Computed values

crystal & space group & system & theory & result & measured \\
\hline
MgSiAsP & #24 & Pd$_{\mathrm{i}}$ defect & r²SCAN, against HSE06's band edges & donor energy level below the bottom of the conduction band 1.37 eV; deepest defect transition level, from the nearer of the VBM and CBM 0.52 eV & - \\
Sc$_{4}$SiS$_{3}$ & #139 & O$_{\mathrm{i}}$ defect & r2SCAN meta-GGA & E$_{b}$ of one added O atom 2.77 eV; partial atomic volume of a single added O atom 9.1 Å^3; change in total magnetization of the cell upon insertion of one O atom 0.00 μB & - \\
NbW$_{5}$ & #65 & - & r2SCAN meta-GGA & shear modulus μ 138 GPa; modulus of elasticity in tension 359 GPa & - \\
BiNbO4 & Cmc21 & - & HSE06 hybrid DFT & calculated minimum vertical gap between the valence and conduction bands 3.93 eV & BiNbO4 (P-1): optical gap = 3.36 eV (at an unstated temperature, by diffuse reflectance, on a polycrystal) \\